Calculated properties

Task: estimate the DFT-r2SCAN result for In3Hg5O4 (C2/m, monoclinic) (at 5 GPa).
Answer: density of states within about 0.4 eV of the Fermi level 0.301 states/eV per atom

Task: estimate the PBEsol+U result for spinel CdAl2O4 (Fd-3m).
Answer: theoretical smallest direct gap 2.720 eV

Experiment gives InSb (P63mc) a = 4.571, c = 7.522 Å (nanostructure, X-ray diffraction). Experiment gives InSb (cubic, F-43m) a density of 5.775 g/cm³ (300 K).
Task: estimate the DFT-PBEsol result for wurtzite InSb (P63mc).
Answer: density 5.669 g/cm³, mean distance to the nearest neighbour 2.821 Å, lattice constant a 4.599 Å, lattice constant c 7.566 Å and mean distance from the Sb site to its 4 nearest neighbours 2.823 Å

Experimentally, GaAs (F-43m) has a formation enthalpy of -17 kcal/mol, or -0.369 eV/atom (298 K).
Task: estimate the PET-OMAD-S (machine-learned potential) result for GaAs (P63/mmc, hexagonal).
Answer: formation energy 0.0 eV per atom

Task: estimate the MACE-MPA-0 (machine-learned potential) result for TiSiO4 (P321, trigonal).
Answer: volume 19 Å³ per atom

Task: estimate the SevenNet-0 (machine-learned potential) result for Sr2CaPb3O9 (Cmmm, orthorhombic).
Answer: lowest optical phonon at the zone centre (negative if imaginary) -176.2 cm⁻¹

Measurements on LaAlO3 (R-3c) find a band gap of 5.6 eV (perovskite).
Q: What does LDA (VWN) give for rhombohedral LaAlO3 (R-3c)?
A: The theoretical band gap is 4.0 eV.

Task: estimate the SevenNet-l3i5 (machine-learned potential) result for LaRu3GeSi (P63/mmc, hexagonal).
Answer: lowest optical phonon at the zone centre (negative if imaginary) -53.59 cm⁻¹

Task: estimate the WC result for HfZrS2Se2 (Pm, monoclinic) (+2.4% strain applied along the [010] axis).
Answer: theoretical band gap 0.4 eV

Q: What does RPBE give for ordered Mo0.25W0.75 (Fm-3m, cubic)?
A: The volume is 16 Å³ per atom.

Q: What does DFT-PBEsol give for Sr2InSbO6 (P4/mmm, tetragonal)?
A: The bulk modulus is 143 GPa.

Task: estimate the MACE-MPA-0 (machine-learned potential) result for ordered Sc0.5In0.5N (C2/m, monoclinic).
Answer: lowest optical phonon at the zone centre (negative if imaginary) 102.3 cm⁻¹

Task: estimate the SevenNet-l3i5+D3(BJ) (machine-learned potential) result for Mg7S5Se2 (I-4m2, tetragonal).
Answer: bulk modulus 57 GPa

Task: estimate the DFT-PBEsol result for CaGe2 (P-3m1, trigonal).
Answer: formation energy -0.5 eV per atom

Task: estimate the DFT-PBEsol result for NaCl-type SrO (-1% strain applied along the [001] axis).
Answer: energy relative to the unstrained cell 0.984 meV/atom and uniaxial stress, positive in tension -1.763 GPa

When FeAs (Pnma) is measured, the ordered moment is 0.5 μB (MnP type, for Fe, double-helical spin order).
Q: What does DFT-r2SCAN give for MnP-type FeAs (Pnma, orthorhombic)?
A: The largest spin moment on one atom is 1.643 μB.

Task: estimate the DFT (LDA) result for AlGaB2N4 (Amm2, orthorhombic) (-1% strain applied along the [001] axis).
Answer: theoretical smallest direct gap 3.117 eV

Q: What does DFT (LDA) give for Hf2ZrTiS8 (P2/m, monoclinic) (+4.5% strain applied along the [010] axis)?
A: The theoretical band gap is 0.3 eV.

Task: estimate the DFT (LDA) result for Pt2NiCu3 (P-3m1, trigonal) (biaxial ε∥ = +2%, (0001) plane).
Answer: magnetic moment 0.1 μB per atom

Q: What does DFT-PBE give for ordered Sn0.5Ge0.5 (P63mc, hexagonal)?
A: The shear modulus (Hill average) is 28.67 GPa, the Young's modulus (Hill average) is 71.39 GPa, the energy relative to the P3m1 structure is -34.24 meV/atom, the Poisson's ratio (Hill average) is 0.245, the Vickers hardness (empirical estimate) is 4.330 GPa and the longitudinal speed of sound in a polycrystal is 3.993 km/s.

Q: What does DFT-PBE give for rock-salt ZrN (Fm-3m, cubic) (remark: without LO-TO splitting)?
A: The highest zone-center phonon is 476 cm⁻¹.

Q: What does TPSS give for Y2ZnP2Br2 (R3m, rhombohedral) (remark: doubtful: it includes the strain energy of another functional's geometry)?
A: The formation energy is -1.2 eV per atom.

Q: What does PET-OMat-S (machine-learned potential) give for Sr3Fe2O6 (I4/mmm, tetragonal)?
A: The volume is 14 Å³ per atom.

When Nd2O3 (P-3m1) is measured, the ordered moment is 1.87 μB (trigonal A-type, ceramic, for Nd, 0.28 K, neutron powder diffraction).
Task: estimate the DFT (LDA) result for Nd2O3 (P-3m1).
Answer: largest spin moment on one atom 2.966 μB

Q: What does DFT-PBE give for YGaAl2O6 (R32) (R3 order with 75% unlike pairs)?
A: The theoretical band gap is 3.7 eV.

Task: estimate the DFT-PBE result for Na2La2Si3O10 (I4/mmm) (remark: doubtful: it includes the strain energy of another functional's geometry).
Answer: formation energy -2.7 eV per atom

Q: What does PBE+D3(BJ) give for MgZnSn2O6 (R3, rhombohedral) (biaxial ε∥ = -1.2%, (0001) plane)?
A: The volume is 12 Å³ per atom.

Task: estimate the DFT (LDA) result for L12 Cu3Au (Pm-3m).
Answer: density of states within about 0.2 eV of the Fermi level 0.279 states/eV per atom and mean Fermi velocity 8.614 10⁵ m/s

Q: What does DFT-r2SCAN give for ScNiBi (F-43m, cubic) (in the ScNiSb lattice)?
A: The bulk modulus is 131 GPa.

Q: What does DFT-PBEsol give for SrPbHf2O6 (P4/mmm, tetragonal) (remark: doubtful)?
A: The hole mass (harmonic mean over directions) is 1.473 m_e.

Q: What does DFT-PBE give for La2PbHfO6 (R-3) (+3% biaxial strain in the (0001) plane)?
A: The energy relative to the unstrained cell is 22.60 meV/atom and the mean in-plane stress, positive in tension is 7.170 GPa.

Task: estimate the DFT (LDA) result for GaAlPSb (Pmm2, orthorhombic).
Answer: theoretical smallest direct gap 0.393 eV